Calculated properties

With r²SCAN, we obtain for MnCo3 [Fm-3m] an incompressibility of 185 GPa.
Calculations on La2MgMoO6 [P2_1/c] with r²SCAN yield an incompressibility of 157 GPa.
Calculations on Bi2PoTe2 [C2/m] with r²SCAN+rVV10 yield an incompressibility of 32 GPa.
Calculations on MnAlF7 [Imma] with r²SCAN yield an incompressibility of 46 GPa.
Calculations on CaF2 [Fm-3m] with r²SCAN yield an incompressibility of 90 GPa. When CaF2 (Fm-3m) is measured, the bulk modulus is 82.74 GPa.
Calculations on Li2FeF4 [I4/m] with r²SCAN+U yield an incompressibility of 8 GPa.
Calculations on MgS2O6F2 [P-3] with r²SCAN+rVV10 yield an incompressibility of 23 GPa.
With GGA-PBEsol, we obtain for Ti3FeN [Pm-3m] an incompressibility of 185 GPa.
With r²SCAN+rVV10, we obtain for BiNiO2F [Cm] an incompressibility of 101 GPa.
Calculations on SrCaCo4P4 [P4/mmm] with r²SCAN yield an incompressibility of 83 GPa.
With r²SCAN+U, we obtain for Li2V(PO4)F2 [P2_1/m] an incompressibility of 70 GPa.
With r²SCAN, we obtain for Sc11TiCo7B16 [P6/mmm] an incompressibility of 166 GPa.
Calculations on NiPdP [P-62m] with r²SCAN yield an incompressibility of 188 GPa.
Calculations on Lu3FeCo2C3 [P4_2/mmc] with r²SCAN yield an incompressibility of 138 GPa.
With r²SCAN, we obtain for TlAgF4 [R-3m] an incompressibility of 78 GPa.
Calculations on Cu2NiF8 [P2/c] with r²SCAN+U yield an incompressibility of 87 GPa.
With r²SCAN, we obtain for Ge2TcO6 [P1] an incompressibility of 242 GPa.
With r²SCAN, we obtain for LiCa3RuO6 [R-3c] an incompressibility of 114 GPa.
Calculations on Na3Mg3Hf6Ta2N14 [R3] with GGA-PBEsol yield an incompressibility of 199 GPa.
With r²SCAN+U, we obtain for CdInMoO4 [Imma] an incompressibility of 151 GPa.
Calculations on FeGe2 [C2/m] with r²SCAN yield an incompressibility of 76 GPa.
With r²SCAN, we obtain for PbMgO3 [R3c] an incompressibility of 135 GPa.
Calculations on Gd2Mo2O7 [I4_1/a] with r²SCAN+U yield an incompressibility of 194 GPa. Measurements on Gd2Mo2O7 (Fd-3m) find a bulk modulus of 151.8 GPa (powder, 295 K, synchrotron XRD in a diamond anvil cell).
Calculations on Cd3ZnO4 [R-3m] with r²SCAN yield an incompressibility of 157 GPa.